Calculated properties

| Compound | Space group | Theory | Formation energy [eV/atom] | experiment |
|---|---|---|---|---|
| orthorhombic TlAlO2 | Ima2, No. 46 | HSE06 | -2.16 | - |
| rhombohedral Ba11Te9Cl4 | R-3m, No. 166 | r2SCAN+rVV10 | -2.33 | - |
| KPtSb | P63/mmc | PBE | -0.39 | - |
| tetragonal BaCo2Si2 | I4/mmm, No. 139 | PBE | -0.48 | - |
| monoclinic CaSi2O5 | - | r2SCAN | -3.12 | CaSi2O5 (P-1): formation enthalpy = -2483 kJ/mol, or -3.217 eV per atom (by high-temperature oxide melt calorimetry) |
| monoclinic LiBiO3 | C2/m, No. 12 | r2SCAN+rVV10 | -1.36 | - |
| monoclinic RbGeBr3 | Cc, No. 9 | r2SCAN+rVV10 | -1.18 | - |
| RuGe | Pm-3m | r2SCAN | -0.21 | - |
| TaMnFeSi | F-43m | r2SCAN | -0.31 | - |
| rhombohedral NaMgAlH6 | R3, No. 146 | r2SCAN | -0.19 | - |
| Li2PdCl6 | P-1 | HSE06+D3 | -1.19 | - |
| cubic Ag3TaTe4 | P-43m, No. 215 | r2SCAN+rVV10 | -0.21 | - |
| SbO(AsO4) | P212121 | r2SCAN+rVV10 | -1.43 | - |
| triclinic SrVO3(OH) | P1, No. 1 | r2SCAN | -2.60 | - |
| tetragonal Ba2ZnN2 | I4/mmm, No. 139 | r2SCAN+rVV10 | -0.66 | - |
| LaNi3CuZn | P2/m | r2SCAN | -0.29 | - |
| tetragonal ThZr3Bi | I4/mmm, No. 139 | r2SCAN+rVV10 | -0.32 | - |
| half-Heusler MgPtSn | - | r2SCAN | -0.73 | - |
| orthorhombic MgOsSi | Pnma, No. 62 | PBEsol | -0.26 | - |
| CoRh3Ir2P3 | P4/nmm | r2SCAN | -0.64 | - |
| hexagonal CaCuP | P63/mmc, No. 194 | r2SCAN+rVV10 | -1.00 | - |
| monoclinic Tb2ThNi2 | C2/m, No. 12 | r2SCAN | -0.35 | - |
| rhombohedral Ag2BiTaO6 | R3, No. 146 | r2SCAN | -1.39 | - |
| monoclinic NaN3 | C2/m, No. 12 | r2SCAN+rVV10 | -0.17 | NaN3 (R-3m): formation enthalpy = 22 kJ/mol, or 0.057 eV/atom (298 K) |
| rhombohedral CaNbN2 | R-3m, No. 166 | r2SCAN | -1.38 | - |
| orthorhombic YRhSn2 | Cmcm, No. 63 | r2SCAN | -0.77 | - |
| NiInAsO6 | P-31c | r2SCAN+rVV10 | -1.45 | - |
| orthorhombic BaNiO2 | Cmcm, No. 63 | r2SCAN+U | -2.01 | - |
| monoclinic LiGdO2 | P21/m, No. 11 | r2SCAN | -3.01 | - |
| tetragonal Na2Sc3Au4 | I4/mmm, No. 139 | r2SCAN+rVV10 | -0.63 | - |
| rhombohedral PtTe | R-3m, No. 166 | r2SCAN+rVV10 | -0.21 | - |
| Ta4Nb2Hg3C3 | P-3m1 | r2SCAN | -0.44 | - |